EuAuIn4 (Cmcm): theory against experiment

Volume: calculated: r²SCAN 24.91 Å³/atom; PBE+U 26.16 Å³/atom | measured: 24.70 Å³/atom (296 K, diffraction)